First-principles data

AuAg$_6$ (space group R$\bar{3}$) / PBE / average DOS within approximately ±0.2 eV of the Fermi level 0.254 states/eV per atom
GaAlNAs (space group P3m1), point defect C$_{N}$, 1 in every 9 substituted / PBE+D3 (remark: doubtful: it includes the strain energy of another functional's geometry) / substitution energy E$_{sub}$ 1.18 eV
ordered InSe$_{0.5}$S$_{0.5}$ (space group R3m), freestanding sheet, number of layers: 3 / r2SCAN+D3(BJ) / cleavage energy E$_{cl}$ 0.27 J/m²
IrCuAl$_4$ (space group I422) / MACE-MPA-0 (machine-learned potential) / modulus of rigidity (Hill average) 55.51 GPa / Young's modulus (Voigt–Reuss–Hill average) 148.5 GPa / single-crystal elastic constant C11 217.0 GPa / single-crystal elastic constant C12 157.2 GPa / single-crystal elastic constant C13 93.15 GPa / single-crystal elastic constant C33 253.4 GPa
NaSi$_2$N$_3$ (space group Cmc2$_1$), (110) slab, t$_{film}$ = 9.5 Å / PBE (remark: doubtful: it includes the strain energy of another functional's geometry) / γ$_{surf}$ 1.35 J/m²
rutile SnO$_2$ / revPBE+D3(BJ) / V/N 12.5 Å³/atom; vs expt.: volume 11.91 Å³/atom (diffraction)
K$_2$NaCl$_3$ (space group P$\bar{3}$m1), point defect Pb$_{Na}$, 1 in every 4 substituted / PBE0@PBE / calculated widest gap in the density of states around E$_F$ 3.840 eV / calculated HOMO-LUMO gap 2.004 eV / net spin magnetisation per cell 1 μ_B / max. atomic spin moment m$_s$ 0.196 μ_B
ordered K$_{0.5}$Na$_{0.5}$Li$_3$PbO$_4$ (space group P1) / r2SCAN (remark: doubtful: the cell and its end members may not have kept one structure) / formation energy referenced to the P$\bar{1}$ phases of KLi$_3$PbO$_4$ and NaLi$_3$PbO$_4$ 9.394 meV per atom
ordered Ge$_{0.5}$Si$_{0.5}$C (space group P$\bar{4}$m2), point defect V$_{C}^{0}$, 32-atom supercell / PBE (remark: doubtful: the moment doesn't fit the electron count, so bands are partly filled on this k-mesh) / net spin magnetisation per cell 0.970 μ_B / max. atomic spin moment m$_s$ 0.113 μ_B
HfO$_2$ (space group P4$_2$/nmc), (100) slab, t$_{film}$ = 7.2 Å / SevenNet-0 (machine-learned potential) / γ$_{surf}$ 0.97 J/m²
zincblende GaP (space group F$\bar{4}$3m), (110) slab, t$_{film}$ = 9.6 Å / PW91 / E$_{vac}$ − E$_{CBM}$ 4.32 eV; vs expt.: electron affinity 3.74 eV ((110) face, photoemission ionisation energy less the band gap)
PdSeO$_4$ (space group C2/c), point defect Ag$_{Pd}$, with 25% silver / HSE06@PBE / calculated widest gap in the density of states around E$_F$ 1.719 eV / calculated HOMO-LUMO gap 1.334 eV / net spin magnetisation per cell 1 μ_B / max. atomic spin moment m$_s$ 0.395 μ_B